Computed values

| compound | symmetry | system | observed | functional | result |
|---|---|---|---|---|---|
| trigonal Ga7AlTeSe7 | P3m1 | +1% uniaxial strain along [1-100] | - | DD-RSH-CAM | computed lowest direct bandgap 1.693 eV |
| orthorhombic ordered Mo0.25W0.75Te2 | Imm2 | +1% biaxial strain in the (010) plane | - | rev-vdW-DF2 | computed lowest direct bandgap 0.883 eV |
| C5H8F4N2O | C2/c | at 1.5 GPa | - | mBEEF | computed lowest direct bandgap 4.986 eV |
| monoclinic Li8Se3SO16 | P2 | - | - | evGW0@PBEsol | computed lowest direct bandgap 7.769 eV; median of the optical transition energies 14.74 eV |
| trigonal GaAlPAs | P3m1 | +3% biaxial strain in the (0001) plane, other dimensions held | - | LDA (VWN) | computed lowest direct bandgap 0.612 eV |
| triclinic Pb5GeO8 | P-1 | - | - | MVS | computed lowest direct bandgap 2.977 eV |
| alpha-Bi2SeO5 | - | - | - | r2SCAN+D3(BJ) | computed lowest direct bandgap 3.395 eV |
| MgTe | Fm-3m | +1% uniaxial strain along [001] | unstrained MgTe (F-43m): band gap 3.5 eV (quoted in the Experimental column of Table 1) | PBEsol | computed lowest direct bandgap 2.165 eV |
| triclinic InSeO3H | P-1 | - | - | HLE16 | computed lowest direct bandgap 2.973 eV |
| Zn8SeTe7 | Pmm2 | - | - | PBEsol | computed lowest direct bandgap 1.003 eV |
| MgLa2GeO6 | R-3 | - | - | RS-DDH | computed lowest direct bandgap 6.683 eV |
| NaLa2TaO6 | P21/c | +1.5% shear strain between [010] and [001] | - | HSE06 | computed lowest direct bandgap 5.876 eV; strain-induced change in total energy 0.651 meV/atom; shearing stress 0.997 GPa |